First-principles data

With SevenNet-l3i5 (machine-learned potential), we obtain for Hf2Co2Zn (Immm) a formation energy of -0.4 eV/atom. Calculations on Sc3Pt2Ga (Immm) with SCAN+rVV10 yield a calculated Eg of 0.0 eV. With r2SCAN, we obtain for B1 CdSe ([110]–[001] shear strain: +1.8%) an avg. Fermi velocity vF of 3.119 10⁵ m/s, a strain energy of 0.727 meV atom⁻¹ and a shear stress component of 0.550 GPa. Calculations on Rb2LaInO4 (P2/m) with HSE06 (remark: doubtful: it includes the strain energy of another functional's geometry) yield a formation energy of -2.1 eV/atom. With r2SCAN, we obtain for Ge2S3H2 (R-3) (biaxially strained by +0.75% in the (0001) plane) a calculated lowest direct band-gap energy E_dir of 3.011 eV. Calculations on PtZnPb2O6 (R3) with mTASK yield a direction-averaged hole mass mh (harmonic mean) of 1.638 m₀. With r2SCAN, we obtain for La2HfO2 (I4/mmm) a mass density of 6.329 g/cm^3, a mean nearest-neighbour (NN) spacing of 2.670 Å, an a-axis length of 3.949 Å, a c of 16.43 Å and a ⟨d⟩ from the Hf site to its 20 NNs of 4.204 Å. With rev-vdW-DF2, we obtain for N2S7 (P-1) a direction-averaged hole mass mh (harmonic mean) of 1.273 m₀. With HSE06, we obtain for CrN (I4/mmm) (+1% biaxial strain in the (110) plane) a magnetic moment per atom of 0.0 μB/atom. Calculations on ZrTaSnSe6 (Cm) with HSEsol yield a calculated Eg of 0.0 eV. Calculations on YbCo2Ga2 (I4/mmm) (biaxially strained by -1% in the (001) plane) with r2SCAN (remark: doubtful) yield an a-axis length of 3.978 Å, a c of 9.946 Å and a perpendicular strain ε⊥ along the (001) normal of 1.224 %. Calculations on C32H22Br2O2 (P-1) with HISS (remark: doubtful) yield a CBM effective mass of 2.35 m₀. Calculations on LaZnSb (P63/mmc) with PBEsol (remark: without LO-TO splitting) yield a highest phonon wavenumber at q = 0 (without LO–TO splitting) of 203 cm-1. With MS-B86bl, we obtain for SrTiO3 (R-3c) a formation energy of -3.1 eV/atom. When SrTiO3 (cubic, Pm-3m) is measured, the formation enthalpy is -1684 kJ/mol. With MACE-MPA-0 (machine-learned potential), we obtain for Ti8AgAuIn6 (I4/mmm) an atomic volume of 19 Å3/atom. With r2SCAN, we obtain for Ta3W3Ti2 (Immm) a DOS within ~0.2 eV of EF of 0.996 states/eV per atom. With r2SCAN+rVV10, we obtain for R-Nb2O5 (C2/m) (-0.75% biaxial strain in the (100) plane) an atomic volume of 14 Å3/atom. In experiments on unstrained Nb2O5 (C2/m), the volume is 14.64 Å³/atom (diffraction). With MS-PBEl, we obtain for NaUO4 (R-3m) an atomic volume of 14 Å3/atom. Experimentally, it has a volume of 13.28 Å³/atom (diffraction). With MACE-MPA-0 (machine-learned potential), we obtain for TaW6Al (P4/mmm) a GH of 98.10 GPa, an aggregate Young's modulus Y (VRH) of 264.7 GPa, an elastic tensor component C11 of 433.3 GPa, an elastic tensor component C12 of 227.6 GPa, an elastic tensor component C13 of 224.0 GPa and an elastic tensor component C33 of 412.4 GPa. Calculations on InSnBi (Cm) with PET-OMat-S (machine-learned potential) yield an atomic volume of 34 Å3/atom. With PBEsol, we obtain for CdSnZn2Te4 (I-4) (remark: doubtful: the gap is so narrow that the bands may be inverted) a CBM effective mass of 0.23 m₀. Calculations on CaAuSb (P6_3mc) (biaxially strained by +1.6% in the (10-10) plane) with HSE06 yield a DOS within ~0.2 eV of EF of 0.026 states/eV per atom. Calculations on chalcopyrite AgInSe2 (I-42d) (biaxially strained by -0.5% in the (110) plane) with PBEsol yield a strain energy of 0.335 meV atom⁻¹ and a direction-averaged in-plane stress σip (positive for tension) of -0.376 GPa. Calculations on C6Al2Cl10N2S4 (P-1) (uniaxial strain ∥ [001]: +2%) with r2SCAN+D3(BJ) yield an atomic volume of 22 Å3/atom. In the lab, unstrained C6Al2Cl10N2S4 (P-1) shows a volume of 22.63 Å³/atom (293 K, diffraction). Calculations on Cs2ZrClBr5 (I4mm) with PBEsol (remark: without LO-TO splitting) yield a highest phonon wavenumber at q = 0 (without LO–TO splitting) of 299 cm-1. With HSE06, we obtain for In2BiSb (P2_1/m) (biaxially strained by +0.75% in the (100) plane) (remark: doubtful) a DOS within ~0.2 eV of EF of 0.193 states/eV per atom. Calculations on Ag2ZnSiS2Te2 (C2) with HSE06 yield an onset of the high-absorption region (α ≥ 10/μm) of 2.851 eV, a reflectance at 589 nm of 24.83 %, a n at 589 nm of 2.983, a k (589 nm) of 0.095, a n at 193 nm of 2.215 and a k (193 nm) of 1.906. With HSE06, we obtain for Ti5Cu3Ru2 (P3m1) a calculated Eg of 0.0 eV. Calculations on Ac2HfN2Se2 (I4/mmm) with PBEsol (remark: without LO-TO splitting) yield a highest phonon wavenumber at q = 0 (without LO–TO splitting) of 497 cm-1. Calculations on AgCa2AlTe4 (I-42m) with PBEsol yield a direction-averaged hole mass mh (harmonic mean) of 2.286 m₀. With SevenNet-l3i5 (machine-learned potential), we obtain for Co4CuAl3 (R-3m) a wavenumber of the lowest-lying optical phonon at the Brillouin zone centre (negative if imaginary) of 142.2 cm-1. Calculations on MoIr3Pt4 (I4/mmm) with vdW-DF (remark: doubtful: it includes the strain energy of another functional's geometry) yield a formation energy of 0.0 eV/atom.